Calculated properties

crystal & symmetry & case & method & remark & formation energy per atom [eV per atom] & measured \\
\hline
Cs2Pb2IBr5 & I4/mmm & - & DFT (PBE) & - & -1.35 & - \\
ordered Hf0.5Zr0.5SeTe & P2/m, no. 10 & freestanding sheet, 1 layer & revPBE & doubtful: it includes the strain energy of another functional's geometry & -1.10 & - \\
In3GaN4 & C2/m & - & DFT (PBE) & doubtful: it includes the strain energy of another functional's geometry & 0.15 & - \\
Cs4HfZrI8Br4 & C2/m & - & r2SCAN meta-GGA & doubtful: it includes the strain energy of another functional's geometry & -1.76 & - \\
GeSb2S2Te2 & R3m & sheet, 1 layer & DFT-LDA & - & -0.12 & - \\
La2LuYO6 & Pm & - & r2SCAN meta-GGA & doubtful: it includes the strain energy of another functional's geometry & -3.82 & - \\
ordered In0.5Ga0.5Sb & P3m1, no. 156 & - & DFT (PBEsol) & - & -0.06 & - \\
ordered Hf0.5Ti0.5SiTe4 & - & freestanding sheet & PET-MAD-S 1.6+D3(BJ) (machine-learned potential) & - & -0.37 & - \\
η2-CuAl & C2/m, no. 12 & - & DFT-LDA & - & -0.25 & formation enthalpy = -9.8 kcal/mol (298 K) \\
ordered InSb0.75As0.25 & P-43m, no. 215 & - & MACE-MPA-0 (machine-learned potential) & - & -0.14 & - \\
PtHfSSe3 & Cm, no. 8 & - & r2SCAN meta-GGA & doubtful: it includes the strain energy of another functional's geometry & -0.97 & - \\
ordered Cd0.5Hg0.5InAlO4 & Pm, no. 6 & - & PW91 & doubtful: it includes the strain energy of another functional's geometry & -1.77 & - \\
InAgCs2Cl2F4 & I4/mmm, no. 139 & - & r²SCAN+D3(BJ) & doubtful: it includes the strain energy of another functional's geometry & -2.30 & - \\
Ga2Al2Se3S & P3m1 & - & PET-OMat-S+D3(BJ) (machine-learned potential) & - & -0.66 & - \\
Hf5TiN6 & P-3m1 & - & DFT (PBE) & - & -1.74 & - \\
MoNbS4 & C2/m, no. 12 & freestanding sheet, 1 layer & vdW-DF-C09 & - & -1.16 & - \\
aluminum arsenide (AlAs) & - & - & DFT (PBEsol) & doubtful: it includes the strain energy of another functional's geometry & -0.44 & formation enthalpy = -116.3 kJ/mol (cubic, 298 K) \\
NiAs-type chromium antimonide & - & - & DFT (PBE) & doubtful: it includes the strain energy of another functional's geometry & 0.12 & formation enthalpy = -5.999 kJ/mol, or -0.03109 eV/atom (powder, 298 K, high-temperature direct synthesis calorimetry) \\
MoW2Si6 & C222, no. 21 & - & DFT (PBE) & doubtful: it includes the strain energy of another functional's geometry & -0.34 & - \\
ordered W0.5Mo0.5O3 & Pmn21, no. 31 & - & DFT (PBE) & doubtful: it includes the strain energy of another functional's geometry & -1.98 & - \\
Sc2Ni2Sn & P4/mbm & - & DFT (PBEsol) & - & -0.65 & - \\
NbTaO5 & P1, no. 1 & - & SevenNet-0+D3(BJ) (machine-learned potential) & - & -2.65 & - \\
potassium hexachlorohafnate (K2HfCl6) & Fm-3m, no. 225 & - & DFT-LDA & doubtful: it includes the strain energy of another functional's geometry & -2.11 & formation enthalpy = -1957 kJ/mol (298 K) \\
Ru2WTi & P4/mmm, no. 123 & - & DFT (PBE) & - & -0.27 & - \\
Ni2W7Fe & Amm2, no. 38 & - & PET-OMat-S (machine-learned potential) & - & 0.12 & - \\
ruthenium dioxide (RuO2) & P42/mnm, no. 136 & - & DFT (PBE) & - & -1.06 & formation enthalpy = -305.1 kJ/mol (298 K, Kubaschewski thermochemical tables) \\
TiZrPbSnO6 & R3m, no. 160 & - & MACE-MPA-0 (machine-learned potential) & - & -2.50 & - \\
AlSc2Mg & Fm-3m, no. 225 & - & DFT (PBE) & doubtful: it includes the strain energy of another functional's geometry & -0.28 & - \\
w-BN & P63mc & - & DFT (PBEsol) & doubtful: it includes the strain energy of another functional's geometry & -1.37 & formation enthalpy = -263.2 kJ/mol, or -1.364 eV/atom (powder, 298.15 K, fluorine bomb calorimetry) \\
K8Sb5P & Cm & - & PBE+D3(BJ) & - & -0.42 & - \\
In6P2SbAs3 & Pm, no. 6 & - & AM05 & doubtful: it includes the strain energy of another functional's geometry & -0.19 & - \\
ordered Hf0.5Ti0.5O2 & C2/m, no. 12 & - & RPBE & - & -3.16 & HfTiO4 (orthorhombic alpha-PbO2 type, disordered, Pbcn): formation enthalpy = -2034 kJ/mol, or -3.513 eV/atom (powder, 298 K, oxide-melt solution calorimetry with tabulated oxide enthalpies) \\